First-principles data

[PBEsol] Au4GeSb3 [#221]: lowest optical phonon at the zone centre (negative if imaginary) = 34.53 cm⁻¹
[r2SCAN] LuZrInAl [#99]: density = 7.835 g/cm³, mean distance to the nearest neighbour = 3.044 Å, lattice constant a = 3.148 Å, lattice constant c = 8.723 Å, mean distance from the Lu site to its 12 nearest neighbours = 3.156 Å
[PBEsol] MnBi2O6 [P-31m] (remark: not the ground state): lowest optical phonon at the zone centre (negative if imaginary) = -43.07 cm⁻¹
[PBEsol] Mg2Cd2ZnO5 [#8] (remark: doubtful): hole mass (harmonic mean over directions) = 0.624 m_e
[HSE06] CsIBr6 [#2], initialized in the P1 phase (remark: doubtful: it relaxed to a cell whose proportions differ from the given one's by over 8%): calculated band gap = 3.02 eV
[r2SCAN] PdSn [Pnma], -1.6% uniaxial strain along [010]: volume = 19.5 Å³/atom; vs expt.: unstrained PdSn (Pnma): volume = 18.74 Å³/atom (diffraction)
[PET-OMat-S+D3(BJ) (machine-learned potential)] In4BNP4 [R3m]: volume = 20.5 Å³/atom
[HSE06+D3] C5H4N2O3Se2 [P-1], at 2 GPa: calculated smallest direct gap = 3.170 eV, hole mass (harmonic mean over directions) = 1.968 m_e